Computed values

Formula, Symmetry, Case, Method, Remark, Result, lab value
trigonal N3VZr2, "P-3m1, no. 164", constrained to the Zr2NbN3 lattice, WC, -, electronic DOS in a window of about ±0.2 eV centered on the Fermi energy 0.656 states/eV per atom; degree of spin polarisation around EF 43.41 %; maximum local spin moment 0.978 μ_B, -
Nb, -, -, GGA-PBEsol, -, mean atomic volume 17.7 Å3/atom, volume 18.07 Å³/atom (diffraction)
monoclinic PbSiSn, "C2/m, no. 12", -, GGA-PBEsol, -, electronic DOS in a window of about ±0.2 eV centered on the Fermi energy 0.400 states/eV per atom, -
AlB2-type NbB2, P6/mmm, -1.2% biaxial strain in the (0001) plane, GGA-PBEsol, -, εzz (z normal to the (0001) plane) 1.013 %, -
hexagonal Cu2SeTe, "P-6m2, no. 187", -2% (0001) biaxial strain, revPBE, -, mean atomic volume 19.9 Å3/atom, -
monoclinic Ge2MgMnO6, "C2/c, no. 15", -, PBE+U, -, maximum local spin moment 4.620 μ_B, -
SnGeO4, Cmmm, at 7.5 GPa, r2SCAN+rVV10, without LO-TO splitting, highest-frequency Γ mode without LO–TO splitting 871 cm^-1, -
tetragonal Cu6Se8TaV, "P-4m2, no. 115", "(001) plane strained biaxially by +2%, remaining dimensions unchanged", GGA-PBEsol, -, average nearest-neighbor distance 2.398 Å; shortest Cu–X distance (X in the first shell) 2.398 Å; distance from Cu to its farthest first-shell neighbor 2.455 Å, -
monoclinic O4SiSn, "Cc, no. 9", -, HSE06@PBE, -, calculated direct band gap 5.100 eV, -
rhombohedral N5Ti3V2, "R-3m, no. 166", under uniaxial strain of +1% in the [0001] direction, r²SCAN, -, mean atomic volume 9.2 Å3/atom, -
trigonal HgS2Zn, "P3m1, no. 156", -, GGA-PBE, -, effective mass of electrons 0.07 m_e, -
Sc3YB2N6, Cm, -3% biaxial strain in the (100) plane, DFT-LDA, doubtful, hole conductivity effective mass (directional harmonic mean) 1.447 m_e, -
rhombohedral Mg3O4Zn, "R3m, no. 160", +1% (0001) biaxial strain, rigid-ion Morse (force field), -, strain energy 2.161 meV atom⁻¹; mean in-plane normal stress in the tension-positive convention 3.590 GPa, -
monoclinic AlGa2N6Sc3, "Cm, no. 8", "(100) plane strained biaxially by +1.6%, remaining dimensions unchanged", GGA-PBEsol, -, effective mass of electrons 0.30 m_e, -
monoclinic Al3As4Ga, "Cm, no. 8", +4.5% [001]/[010] shear strain, GGA-PBE, -, effective mass of electrons 0.13 m_e, -
cubic AlN, "F-43m, no. 216", -, GGA-PBE, -, "average electronic part of the relative permittivity 4.634; n_avg (long-wavelength limit, mean over directions) 2.153; refractive index difference ne − no 0.000", electronic permittivity 4.2 (zinc blende); AlN (P63mc): refractive index 2.15 (at 413.3 nm)
trigonal Si3Sn, "P-3m1, no. 164", -1% (10-10) biaxial strain, PBE0, -, calculated direct band gap 1.109 eV, -
rhombohedral HgSeTeZn, "R3m, no. 160", -2% (10-10) biaxial strain, Stillinger-Weber (force field), -, mean atomic volume 27.6 Å3/atom, -
Al2SeS, -, "sheet, +2% biaxial strain in its plane", revPBE, doubtful, ionization potential 5.87 eV, -
orthorhombic CeNO4, "Cmcm, no. 63", "uniaxial [100] strain of +3%, laterally clamped", MACE-MPA-0 (machine-learned potential), -, strain energy 2.306 meV atom⁻¹; uniaxial stress (tension positive) 1.325 GPa, -
Si2N2O, Cmc21, +2.4% uniaxial strain along [100], DFT-LDA, -, mean atomic volume 12.0 Å3/atom, unstrained Si2N2O (Cmc21): volume 11.76 Å³/atom (diffraction)
HfWO4, Pc, -, SevenNet-l3i5 (machine-learned potential), without LO-TO splitting, highest-frequency Γ mode without LO–TO splitting 737 cm^-1, -
B2 AuZn, -, -, r²SCAN, -, electronic DOS in a window of about ±0.2 eV centered on the Fermi energy 0.223 states/eV per atom; avg. Fermi velocity vF 15.50 10⁵ m/s; G_VRH 21.83 GPa; Young's modulus (Voigt–Reuss–Hill average) 62.16 GPa; elastic stiffness c11 142.0 GPa; elastic stiffness c12 132.6 GPa, "C11 147.4 GPa (single crystal, experiment), C12 133.9 GPa (single crystal, experiment)"
NbMoN2, P63/mmc, -, GGA-PBEsol, -, electronic DOS in a window of about ±0.2 eV centered on the Fermi energy 0.326 states/eV per atom, -